Computed values

crystal; symmetry; case; functional; remark; result; measured
ordered Ge1.5Si1.5N4; R3; -; PBE0@PBE; -; "calculated max. energy gap near EF 4.920 eV; calculated E_gap (HOMO-LUMO) 4.920 eV"; -
ordered In0.5Ga0.5Se (110); P4/mmm; 11.3 Å thick film; PBEsol+D3(BJ); -; WF 4.40 eV; -
carborundum; P-6m2; -; MEAM (force field); -; volume 9.8 Å3/atom; SiC (24-layer polytype, R3m): volume 10.37 Å³/atom (diffraction)
YScN2; P4/mmm; (110) surface, 4.7 Å film; LDA; -; EA 2.93 eV; -
L12 Fe3Pd (111); Pm-3m; 4.3 Å thick film; GGA-PBE; -; surface energy γ 1.83 J/m²; -
TiMoN2; P-3m1; -; GGA-PBE; -; "lattice parameter a 2.863 angstrom; c-axis lattice parameter 5.567 angstrom; density ρ 7.222 g/cm^3; average nearest-neighbour interatomic distance 2.146 angstrom; separation of the closest pair of atoms 2.131 angstrom"; -
In3AlGa2P6; P31m; neutral antisite In on the P sublattice (InP) (next to 1 Al and 3 In), supercell size: 36 atoms; r²SCAN; doubtful; "total spin moment per cell 0.221 μB; largest local magnetic moment (spin contribution) 0.015 μB"; -
Sn5Sb (010); Cm; 9.1 Å thick film; rev-vdW-DF2; doubtful: it includes the strain energy of another functional's geometry; surface energy γ 0.51 J/m²; -
α-zirconium nitride bromide; -; neutral Br vacancy (VBr), supercell size: 24 atoms; r2SCAN+D3(BJ); doubtful: the moment doesn't fit the electron count, so bands are partly filled on this k-mesh; "total spin moment per cell 0.778 μB; largest local magnetic moment (spin contribution) 0.112 μB"; -
ordered CdS0.5Se0.5; P3m1; -; PET-MAD-S 1.6 (machine-learned potential); -; volume 27.0 Å3/atom; -
ordered Hf0.5Ti0.5SiO4; Cmmm; neutral F interstitial (F_i), supercell size: 24 atoms; GGA-PBE; -; "calculated max. energy gap near EF 1.366 eV; calculated E_gap (HOMO-LUMO) 0.194 eV"; -
rhombohedral elemental bismuth (0001); -; 11.6 Å thick film; GGA-PBEsol; -; "average nearest-neighbour interatomic distance 3.067 angstrom; distance between the top and bottom atomic planes of the slab 9.469 angstrom; separation of the closest pair of atoms 3.064 angstrom"; -